First-principles data

formula; symmetry; case; functional; remark; computed band gap [eV]; measured
CsCl-type rubidium chloride; -; -0.5% (110) biaxial strain; GW (G₀W₀@LDA); -; 7.76; unstrained RbCl (rocksalt, Fm-3m): band gap = 8.2 eV (80 K, direct, Γ15(3/2)-Γ1 interband threshold, optical absorption)
Nb5C2N3; Immm; -1.2% biaxial strain in the (001) plane; DFT-PBE; -; 0.00; -
ordered PbS0.5Se0.5; R-3m; -; SCAN; -; 0.48; PbS0.5Se0.5 (alloy, Fm-3m): band gap = 0.33 eV (300 K)
GeScSiW; Pmc2_1; -; DFT-r2SCAN; -; 0.00; -
HfSi2Ta; R-3m; ε_[11-20] = -1%, uniaxial; LDA (VWN); -; 0.00; -
Al2S3; Cc; -; DFT-r2SCAN; -; 3.48; Al2S3 (α, P61): band gap = 4.1 eV (300 K)
silver bismuth diselenide; P3m1; -; GW (G₀W₀@PBE); -; 1.52; AgBiSe2 (P-3m1): band gap = 0.6 eV (at an unstated temperature)
B2FePd; Pmc2_1; lattice parameters set to FeCoB2 values; DFT-PBEsol; -; 0.00; -
Bi3SeTe2; P3m1; -0.8% (0001) biaxial strain; PBE+D3(BJ); -; 0.22; -
Be2LuN2Cl; P-6m2; -; HSE06@PBE; -; 2.17; -
cesium sodium indium chloride; Fm-3m; -; GW (G₀W₀@PBE); -; 5.73; optical gap = 4.9 eV (powder, UV-vis absorption)
tellurium-I; -; pressure: 6 GPa; vdW-DF-C09; -; 0.00; Te (hexagonal, P3121) at ambient pressure: band gap = 0.32 eV (electrical conductivity)
CHf2N; R-3m; uniaxial ε_[100] = +1%, ε⊥ = 0; DFT-PBE; -; 0.00; -
FeCoPtNi; Pmmm; +5.4% shear strain between [001] and [010]; DFT-PBE; -; 0.00; -
B4GaN5; R3m; -; HSEsol; -; 3.49; -
CGePb2; P3m1; -; revPBE; -; 0.00; -
SnBiSbTe4; -; sheet; HSE06@PBE; -; 0.85; -
MgAg2SiS4; Pmn21; -; PBE0; -; 3.47; -
wurtzite LiF; P63mc; -; GW (G₀W₀@LDA); -; 12.92; LiF (Fm-3m): band gap = 13.6 eV (direct)
MoN2Ti; P-6m2; -1% (0001) biaxial strain; TPSS; -; 0.00; -
niobium(IV) oxide; I4_1/a; ε_[001] = -1.6%, uniaxial; DFT-PBE; -; 0.15; NbO2 (distorted rutile, body-centred tetragonal, I41/a): band gap = 0.85 eV (film, optical absorption)
antifluorite Li2Te; Fm-3m; -; HSE06@PBE; -; 3.15; -
WTiO4; Pnc2; -2.4% uniaxial strain along [100], other dimensions held; DFT-PBE; -; 0.00; -
Au4In2Rb; I4/mcm; ε_[001] = +1.6%, uniaxial; DFT-PBE; -; 0.00; -
beryllium selenate; I-4; lattice parameters set to BeSO4 values; r2SCANh; -; 6.22; -
Mg3ZnSi4As8; P1; -; PBE0; -; 2.58; -
ZrSnTe4; -; sheet; PW91; -; 0.00; -
AlGa2N3; P3m1; -; HSE06@PBE; -; 3.52; AlGa2N3 (alloy, P63mc): band gap = 4.09 eV (film, photoluminescence peak)
CoI2; P4/mmm; -; DFT (LDA); not the ground state; 0.00; -
ordered Mg0.5Cd0.5SnSe2; Cmmm; ε_[001] = +0.8%, uniaxial; PBE+D3(BJ); -; 0.00; -
caesium silver antimony iodide double perovskite; -; -; GLLB-SC; -; 0.63; -
γ-Si3N4; Fd-3m; -0.8% biaxial strain in the (001) plane; HSE06@PBE; -; 4.72; unstrained Si3N4 (c (cubic), Fd-3m): band gap = 4.8 eV